r2SCAN+U+rVV10 predicts that HfV2O5 (P21/c) (remark: the magnetic order is undecided) has a magnetic moment of 0.00 μB per atom. r2SCAN meta-GGA predicts that Sr5Nb5O17 (Pnnm) has an average volume per atom of 13.7 A^3/atom. In experiments on it, the volume is 13.62 Å³/atom (295 K, diffraction). r2SCAN meta-GGA gives TiMo2Fe2Ru4Zn2Sb (I4/mmm) a density of 9.95 g/cm3, an E_compound − E_competing phases of 110 meV atom⁻¹, a cohesive energy of 4.80 eV per atom and a density of states at the Fermi energy of 0.32 per eV per atom. r2SCAN meta-GGA gives Mn4Co (R-3m) a B_0 of 96 GPa. r2SCAN meta-GGA predicts that Sc5C2 (P-3m1) (nonmagnetic calculation) has an E_form of -0.49 eV per atom. r2SCAN meta-GGA predicts that Sr2B (I4/mmm) has a density of 2.73 g/cm3, a cohesive energy of 3.41 eV per atom and a density of states at the Fermi energy of 0.51 per eV per atom. r2SCAN meta-GGA predicts that the (011) surface of CrS (P63/mmc) has a γ_surf of 0.60 J m-2. GGA-PBEsol predicts that TaFeSi (Pnma) has a density of 11.24 g/cm3, an E_compound − E_competing phases of -78 meV atom⁻¹ and a density of states at the Fermi energy of 0.78 per eV per atom. r2SCAN meta-GGA predicts that CsCuHfS3 (Cmcm) has a shear modulus μ of 30 GPa and a Young's modulus of elasticity of 73 GPa. r2SCAN meta-GGA gives ZnAl2SiN4 (Cmc21) a calculated VBM–CBM gap of 4.31 eV. a test of r2SCAN+U's magnetic order (no splitting calculated) gives santarosaite (CuB2O4) (remark: not an altermagnet, but too close in energy to one to be ranked) a HSE06 mean altermagnetic band splitting of 0.000 eV. r2SCAN meta-GGA predicts that the (011) surface of YThCrCoSi4 (Pmmn) has a work function of 3.39 eV. r2SCAN meta-GGA predicts that B4CN4 (R-3c) has an E_form of -1.17 eV per atom. r2SCAN meta-GGA gives ErNi2Al5 (Immm) an average volume per atom of 15.9 A^3/atom. r2SCAN+U gives Al2VO4 (P21/m) an average volume per atom of 9.6 A^3/atom. r2SCAN+rVV10 predicts that the BaHgSnTe4 (1 1 1) surface (Fdd2) has a γ_surf of 0.43 J m-2. r2SCAN meta-GGA predicts that CsZr3F13 (P63mc) has an E_form of -3.94 eV per atom. HSE06, with r2SCAN's spin-orbit correction gives Ga4AlAs5 (I-4) (light: sun, lifetime: 1, gap: HSE06, bands: semilocal) a calculated band-gap energy (E_g) in the PV cell of 1.56 eV. In the lab, Al0.2Ga0.8As (alloy, F-43m) shows a band gap of 1.76 eV (film, low temperature, -400 mV bias, photocurrent onset). HSE06 hybrid DFT predicts that Zn2MoO5 (C2) has a calculated direct band gap of 3.36 eV. r2SCAN meta-GGA gives Hf4Fe7Co (P-62m) a maximum local magnetic moment of 2.60 μB, a volume magnetization μ_0M of 0.98 T, an unsigned degree of spin polarisation at E_F of 12 % and an energy gain of the FM state over the most stable alternative spin configuration of 77 meV per magnetic atom. r2SCAN, harmonic gives SrTa2H7 (I41md) a lowest optical phonon frequency ω_opt(Γ) in r2SCAN (< 0 if imaginary) of 73 cm^-1, a highest zone-centre mode frequency from r²SCAN, neglecting LO–TO splitting of 1726 cm^-1, a minimum r2SCAN phonon frequency at cell-doubling zone-boundary points (negative if imaginary) of -85 cm^-1 and an ω_max (r2SCAN) of 1727 cm^-1. r2SCAN+U+rVV10 gives Ni2Fe10O15(SeO3)2 (R-3c) a magnetic moment of 0.00 μB per atom. r2SCAN meta-GGA predicts that SrFeAsO (Cmc21) has an average volume per atom of 20.5 A^3/atom. r2SCAN meta-GGA gives MoFe3Al6Si2 (P4/mmm) a density of 5.12 g/cm3, an E_compound − E_competing phases of 24 meV atom⁻¹, a cohesive energy of 4.49 eV per atom and a density of states at the Fermi energy of 0.07 per eV per atom.